First-principles data

CaBi₂ (Cmcm, no. 63) / PET-OMAD-S (machine-learned potential) / formation energy from the elements -0.60 eV atom⁻¹
ZnCd₃O₄ (P-43m, no. 215) / DFT-PBEsol (remark: doubtful) / GH 19.66 GPa / isotropic Young's modulus in the Voigt–Reuss–Hill (VRH) scheme 55.79 GPa / Hill-averaged Poisson ratio 0.419 / polycrystalline longitudinal elastic wave velocity vl 4.677 km/s / transverse sound velocity vt of the polycrystalline aggregate 1.748 km/s / Debye temperature (elastic) 239.2 K
K₄CdAs₂ (R-3m, no. 166) / DFT (r2SCAN) / density 2.583 g/cm^3 / ⟨dNN⟩ 2.994 Å / a-axis length 5.787 Å / c 27.83 Å / average As nearest-neighbor distance 2.482 Å; vs measured: a = 5.797, c = 27.724 Å (diffraction)
MoSiC₂ (P3m1, no. 156), Fe-on-Mo substitution (FeMo) (site 2 of 2), substituted fraction x = 1/8 / DFT-PBEsol / electronic density of states near the Fermi level (within about 0.4 eV) 0.395 states/eV per atom